{"compound": "Hf2Zr5N7", "space_group": "R-3m", "system": "-1.5% biaxial strain in the (0001) plane", "method": "DFT (PBE)", "volume per atom [Å³/atom]": 11.8}
{"compound": "monoclinic CsP₂BiSe₆", "space_group": "P2₁, No. 4", "method": "DFT (PBE)", "volume per atom [Å³/atom]": 32.1}
{"compound": "trigonal MgHgZnS₃", "space_group": "P3m1, No. 156", "method": "DFT (PBEsol)", "volume per atom [Å³/atom]": 17.9}
{"compound": "Ge2Si", "space_group": "P3m1", "method": "PET-OMat-S (machine-learned potential)", "volume per atom [Å³/atom]": 22.6}
{"compound": "CsSn2PCl6", "space_group": "P4/mmm", "method": "PET-OMAD-S (machine-learned potential)", "volume per atom [Å³/atom]": 30.4}
{"compound": "tetragonal KNaFeF₄", "space_group": "I4mm, No. 107", "system": "at p = 9 GPa", "method": "PET-OMat-S (machine-learned potential)", "volume per atom [Å³/atom]": 13.3}
{"compound": "ZrNb3", "space_group": "Cmmm", "method": "PET-OMat-S (machine-learned potential)", "volume per atom [Å³/atom]": 19.4}
{"compound": "tetragonal HfZrO₄", "space_group": "P4̄m2, No. 115", "method": "DFT (PBEsol)", "volume per atom [Å³/atom]": 11.0}
{"compound": "14H-SiC", "method": "PET-OMAD-S (machine-learned potential)", "volume per atom [Å³/atom]": 10.3, "experimental value": "volume 10.35 Å³/atom (diffraction)"}
{"compound": "tetragonal Cu₂SiO₄", "space_group": "I4₁/amd, No. 141", "system": "under uniaxial strain of -1.5% in the [001] direction", "method": "DFT (PBEsol)", "volume per atom [Å³/atom]": 10.4}
{"compound": "trigonal AgPd", "space_group": "P3m1, No. 156", "system": "-1.2% (112̄0) biaxial strain", "method": "AM05", "volume per atom [Å³/atom]": 15.4}
{"compound": "Al4Te2SeS", "space_group": "P3m1", "method": "MACE-MPA-0+D3(BJ) (machine-learned potential)", "volume per atom [Å³/atom]": 26.6}